We ran GGA-PBEsol on cubic Cd6SnO8 in Fm-3m, cubic and found that its computed energy gap is 0.00 eV.
We ran HSE on β-CoGa (+3% biaxial strain in the (111) plane) and found that its computed energy gap is 0.00 eV.
When Sr2Mn2OTe2F2 in I4/mmm is calculated with HSE, the crystal density is 5.370 g/cm³, the nearest-neighbor distance averaged over all atoms is 2.485 Å, the a-axis length is 4.228 Å, the unit-cell edge length c is 20.56 Å and the avg. NN distance at the Te site (4 neighbors) is 2.983 Å.
We ran r2SCAN+D3(BJ) on tetragonal GeO2 in I-4m2, tetragonal and found that its average volume per atom is 16.8 Å^3/atom. Measurements on GeO2 (P42/mnm) find a volume of 9.26 Å³/atom (diffraction).
We ran r2SCAN+D3(BJ) on monoclinic ordered In0.5Ga0.5Br3 in C2, monoclinic and found that its minimum optical phonon frequency ω_min at the Γ point (imaginary modes negative) is 59.12 cm^-1.
We ran TM on hexagonal MnPd5 in P-62m, hexagonal (+6.75% shear strain between [1-100] and [11-20]) (remark: not the ground state) and found that its magnetization M is 0.83 Bohr magnetons per atom.
When monoclinic Mg2VO3 in C2/m, monoclinic is calculated with MS1, the average volume per atom is 9.6 Å^3/atom.
We ran LDA (VWN) on orthorhombic AuSn2 in Pnnm, orthorhombic and found that its density of states N(E) averaged over approximately EF ± 0.2 eV is 0.384 states/eV per atom.
We ran DFT-LDA on cubic ScNiAs in F-43m, cubic and found that its average volume per atom is 15.4 Å^3/atom.
We ran HSE on MgCN2 in R-3m and found that its a-axis length is 3.270 Å, its unit-cell edge length c is 14.10 Å, its crystal density is 2.454 g/cm³, its nearest-neighbor distance averaged over all atoms is 1.466 Å, its minimum first-shell distance around C is 1.221 Å and its longest C–neighbour distance in the first coordination sphere is 1.221 Å. In the lab, it shows a = 3.273, c = 14.128 Å (powder X-ray diffraction).
When tetragonal Pt2IrSi3 in P4/mmm, tetragonal is calculated with r²SCAN, the crystal density is 13.23 g/cm³, the nearest-neighbor distance averaged over all atoms is 2.611 Å, the a-axis length is 3.079 Å, the unit-cell edge length c is 8.826 Å and the avg. NN distance at the Pt site (8 neighbors) is 2.646 Å.
We ran r²SCAN on trigonal Pd2In3 in P-3m1, trigonal (+1.2% uniaxial strain along [0001]) (remark: doubtful: the k-mesh, or the interpolation on it, may be too coarse; without LO-TO splitting) and found that its highest Γ-point phonon frequency is 172 cm^-1.
We ran Stillinger-Weber (force field) on orthorhombic ordered CdS0.25Se0.75 in Pmn2_1, orthorhombic (at 6 GPa) and found that its minimum optical phonon frequency ω_min at the Γ point (imaginary modes negative) is 79.17 cm^-1.
When orthorhombic MgSc2O4 in Imma, orthorhombic is calculated with PET-OMAD-S (machine-learned potential), the average volume per atom is 11.7 Å^3/atom.
We ran HSE on hexagonal LuNbN2 in P6_3/mmc, hexagonal and found that its bulk modulus K is 267 GPa.
When orthorhombic AuAgIn3Sn in Pmm2, orthorhombic (at 4.5 GPa) is calculated with r²SCAN (remark: without LO-TO splitting), the highest Γ-point phonon frequency is 168 cm^-1.
When monoclinic ordered NbSe0.75S1.25 in Cm, monoclinic is calculated with rVV10 (remark: without LO-TO splitting), the highest Γ-point phonon frequency is 355 cm^-1.
When InSb2O4Br in P4/mmm is calculated with MACE-MPA-0 (machine-learned potential), the average volume per atom is 16.0 Å^3/atom.
When Mg5TeSe4 in Immm is calculated with r2SCAN+D4, the mean electronic dielectric constant ε∞ is 6.129 and the long-wavelength index of refraction (isotropic average) is 2.476.
When rhombohedral Y2Au3Zn in R-3m, rhombohedral is calculated with MACE-MPA-0 (machine-learned potential), the minimum optical phonon frequency ω_min at the Γ point (imaginary modes negative) is -31.41 cm^-1.
When SrCu2Sn2 in C2/m (+2% uniaxial strain along [001]) is calculated with PET-MAD-S 1.6 (machine-learned potential), the average volume per atom is 22.6 Å^3/atom.
When FeGa2O4 in P-3m1 is calculated with rVV10, the average volume per atom is 11.8 Å^3/atom.
We ran GGA-PBEsol on tetragonal Cu4Ag4Ge in I4/mmm, tetragonal and found that its computed energy gap is 0.00 eV.
When rhombohedral Zr3N2 in R-3m, rhombohedral is calculated with vdW-DF-cx, the average volume per atom is 14.3 Å^3/atom.
When CSi11 in Pmm2 is calculated with GFN1-xTB (tight binding), the average volume per atom is 19.9 Å^3/atom.
When trigonal RbHgInBr6 in P312, trigonal is calculated with r2SCAN+D3(BJ)-ATM, the computed lowest direct band-gap energy E_dir is 2.710 eV.
We ran r2SCANh on tetragonal ordered K0.25Rb0.75AgSe in I4mm, tetragonal (+3.6% shear strain between [001] and [110]) and found that its computed lowest direct band-gap energy E_dir is 1.498 eV, its energy difference ΔE with respect to the unstrained lattice is 1.119 meV atom⁻¹ and its shearing stress is 0.360 GPa.
We ran HSE on trigonal MgYAu2Zn2 in P-3m1, trigonal and found that its minimum optical phonon frequency ω_min at the Γ point (imaginary modes negative) is 60.24 cm^-1.
We ran rVV10 on trigonal ZrNb2ReS8 in P3m1, trigonal (+1.6% biaxial strain in the (0001) plane) (remark: without LO-TO splitting) and found that its highest Γ-point phonon frequency is 381 cm^-1.
When Be2CdZn3Te6 in P3m1 is calculated with r²SCAN (remark: without LO-TO splitting), the highest Γ-point phonon frequency is 479 cm^-1.
When trigonal Cs2InScS4 in P-3m1, trigonal is calculated with r²SCAN (remark: doubtful), the mh* (harmonic average over directions) is 0.724 m_e.
When cubic LiZrIrSn in F-43m, cubic is calculated with GGA-PBEsol, the mh* (harmonic average over directions) is 0.663 m_e, the isotropic shear modulus μ (Hill approximation) is 78.70 GPa, the isotropic Young's modulus in the Voigt–Reuss–Hill (VRH) scheme is 201.4 GPa, the second-order elastic constant C11 is 220.6 GPa and the second-order elastic constant C12 is 118.3 GPa.